Simulation summary

Formula & Space group & System & Functional & Remark & Result & lab value \\
\hline
Ce$_3$PtIn$_{11}$ & #123 & - & DFT-r2SCAN & - & mean Bader charge (Ce) 1.20 e; mean Bader charge (Pt) -1.34 e; mean Bader charge (In) -0.21 e & - \\
K$_3$Mn$_2$GeCl$_9$ & #164 & - & r²SCAN + SOC & - & orbital moments (spins along c, Mn) 0.005 μB; orbital moments (spins along a, Mn) 0.005 μB & - \\
Ra$_2$NbMoO$_6$ & #225 & - & r²SCAN + SOC & - & magnetic anisotropy constant 0.15 MJ/m³; magnetic anisotropy energy 0.14 meV per magnetic atom & - \\
Rb$_2$Hg$_2$PuTe$_4$ & #12 & - & r²SCAN+rVV10 & - & quadrupole coupling size (Hg) 107 MHz; highest NQR line (Hg) 57.4 MHz & - \\
MnFeIr$_4$Ga$_2$ & #123 & - & r²SCAN + SOC & - & orbital moments (spins along c, Mn) 0.057 μB; orbital moments (spins along c, Fe) 0.093 μB; orbital moments (spins along c, Ir) 0.032 μB; orbital moments (spins along a, Mn) 0.059 μB; orbital moments (spins along a, Fe) 0.099 μB; orbital moments (spins along a, Ir) 0.031 μB & - \\
Cmcm TlI(010) on Pm-3m BaSnO3(110) & - & - & r²SCAN+rVV10 with HSE06 band edges & this method missed its lab check & conduction offset (film less substrate) 1.42 eV & - \\
Cr$_3$Pd$_2$ & #12 & - & DFT-r2SCAN & - & energy above hull 93 meV/atom; states at Fermi level 0.60 per eV per atom; unenhanced Sommerfeld coefficient 7.00 mJ/(mol K²) & - \\
C & Fd-3m & Ge on C's site, in the growth that favours it most & r²SCAN with HSE06 band edges & - & formation energy with Fermi level in mid gap 6.80 eV & - \\
LaTiS$_3$ & #62 & - & r²SCAN shifted to the HSE06 gap & - & direct absorption at 589 nm 22 per μm & - \\
InGaS$_3$ & #36 & point defect V$_{\mathrm{Ga}}$ & r²SCAN+rVV10 with HSE06 band edges & further charges may be stable & unpaired electrons (charge +3) 0.00; unpaired electrons (charge +1) 0.00; unpaired electrons (charge -1) 0.00; unpaired electrons (charge -2) 1; unpaired electrons (charge -3) 0.00 & - \\
Ba$_3$BN$_3$ & #123 & hole transport & r²SCAN + SOC & The undoped crystal's own electrons and holes change the coefficient by 10 μV/K or more up to 10¹⁸ per cm³ at 600 K and up to 10¹⁹ at 900 K, and the second set's often at heavier doping and lower temperature too. Those values hang on the gap, and on giving electrons and holes the same relaxation time. r2SCAN usually makes a gap too narrow. HSE06 gives these bands a gap of 1.31 eV & Seebeck coefficient at 900 K (doping 1e+18 per cm³) 20 μV/K & - \\
BaZn$_2$(PO$_4$)$_2$ & #14 & point defect V$_{\mathrm{O}}$, reduced coordinates (0.44, 0.65, 0.62), position 4e & r²SCAN with HSE06 band edges & further charges may be stable & transition level above valence band (+2/0) 2.36 eV; transition level below conduction band (+2/0) 3.76 eV & - \\
As$_2$TeSe$_2$ & #12 & point defect Te$_{\mathrm{As}}$, Wyckoff position 4i (0.12, 0, 0.43) & DD-RSH-CAM & - & transition level above valence band (+1/-1) 0.58 eV; transition level below conduction band (+1/-1) 0.33 eV & - \\
Fe$_2$NbS$_3$ & #11 & - & r²SCAN + SOC & - & magnetic anisotropy constant 0.017 MJ/m³; magnetic anisotropy energy 0.0058 meV per magnetic atom; magnetic anisotropy field 0.081 T; magnetic hardness parameter 0.28; bound on the energy product 29 kJ/m³ & - \\
AgScP$_2$O$_7$ & #5 & at T = 300 K & DFT-r2SCAN & - & lattice thermal conductivity (b) 1.7 W/(m K); lattice thermal conductivity (c) 2.9 W/(m K) & - \\
Hg3GaAsSCl4 & P63mc & - & r²SCAN+rVV10 & - & field gradient Vzz (Hg) -70.1 ×10²¹ V/m²; field gradient's asymmetry (Hg) 0.05; quadrupole coupling size (Hg) 656 MHz; highest NQR line (Hg) 328 MHz & - \\
MoSe$_2$/BiTeCl vdW heterojunction & - & - & r²SCAN+rVV10 with HSE06 band edges & unreliable, as it has next to no gap & electron barrier from the lower sheet into the upper 1.974 eV & - \\
cubic InSb(110)/TiO$_2$(110) (P4$_2$/mnm) heterostructure & - & - & r²SCAN+rVV10 with HSE06 band edges & this method missed its lab check & conduction offset (film less substrate) -0.31 eV & - \\
ZrOsP & #62 & - & DFT-r2SCAN & - & quadrupole coupling size (Os) 155 MHz; highest NQR line (Os) 78.1 MHz; field gradient's asymmetry (P) 0.11 & - \\
BiCu$_3$S$_3$ & #19 & r2SCAN-optimized structure & G0W0@r²SCAN & - & calculated least direct gap 1.73 eV & BiCu3S3 (P212121): smallest direct gap 1.18 eV (film, 80 K, optical absorption onset) \\
Ca$_2$FeO$_3$Cl & #129 & - & r²SCAN + SOC & - & orbital moments (spins along c, Fe) 0.016 μB; orbital moments (spins along [110], Fe) 0.017 μB & - \\
LaMg3Bi3 & R-3 & Mg vacancy & DFT-HSE06 & further charges may be stable & transition level above valence band (0/-1) 0.01 eV; transition level below conduction band (0/-1) 1.03 eV; transition level above valence band (-1/-2) 0.05 eV; transition level below conduction band (-1/-2) 1.00 eV & - \\
La$_6$CoRh$_2$Au & #146 & - & DFT-r2SCAN & - & quadrupole coupling size (Au) 216 MHz; highest NQR line (Au) 108 MHz & - \\
La$_2$Fe$_3$ & #164 & - & r²SCAN + SOC & - & magnetic anisotropy constant 1.35 MJ/m³; magnetic anisotropy energy 0.32 meV per magnetic atom & - \\